Computed values

Formula & Space group & System & measured & Functional & Result \\
\hline
Ga & R-3m & no spin & Ga (Cmcm): volume 18.68 Å³/atom (257 K, diffraction) & r²SCAN & cell volume per atom 21.8 Å^3/atom \\
Al4GeC2 & P6_3/mmc & - & - & r²SCAN & ρ 3.39 g/cm³; formation energy ΔEcp relative to the most competing phases 102 meV per atom; E_coh 4.83 eV atom⁻¹; DOS(EF) 0.13 per eV per atom \\
Be2Sb2O7 & P-1 & - & - & r²SCAN & theoretical minimum vertical gap between the valence and conduction bands 3.48 eV \\
AgGaTeS & Cc & - & - & r2SCAN+rVV10 & theoretical minimum vertical gap between the valence and conduction bands 1.09 eV \\
ScVCoB6 & P2/m & - & - & r²SCAN & formation energy from the elements -0.64 eV atom⁻¹ \\
Bi6IrO12 & R-3 & - & - & r²SCAN & E(lowest collinear) − E(spin spiral) 0.0 meV per magnetic atom; spin-spiral twist rate q 0 ° per nm; deviation from collinearity of the nearest mutually rotated spins in the spin spiral 0.00 deg; fraction of the spin-twist energy cost canceled by competing exchange interactions 0.00 % \\
PdAu & I41/amd & - & - & r²SCAN & K0 169 GPa \\
Co6Pd2C & P4/mmm & - & - & r²SCAN & total magnetic moment per atom 0.00 μ_B/atom \\
FeTiAsSe2 & C2/m & - & - & r2SCAN+rVV10 & cell volume per atom 18.7 Å^3/atom \\
BaY3Si2 & Pbcm & - & - & r²SCAN & cell volume per atom 30.2 Å^3/atom \\
Ru2O2(SO4) & Pnma & - & - & r2SCAN+rVV10 & total magnetic moment per atom 0.00 μ_B/atom \\
Fe3Ni & P4/mmm & (221) surface & - & r²SCAN & surface energy σ 2.55 J m⁻² \\
HfOSe & P2_13 & - & - & r2SCAN+rVV10 & total magnetic moment per atom 0.00 μ_B/atom \\
Hg3Cd4Te6I2 & Cm & - & - & r2SCAN+rVV10 & formation energy from the elements -0.39 eV atom⁻¹ \\
Cs6MgTl6Sn6 & R-3 & - & - & HSE06 & theoretical minimum vertical gap between the valence and conduction bands 1.27 eV; theoretical SOC-corrected band gap 1.04 eV \\
BeMn2F6 & Pnma & - & - & r2SCAN+U & theoretical minimum vertical gap between the valence and conduction bands 4.72 eV \\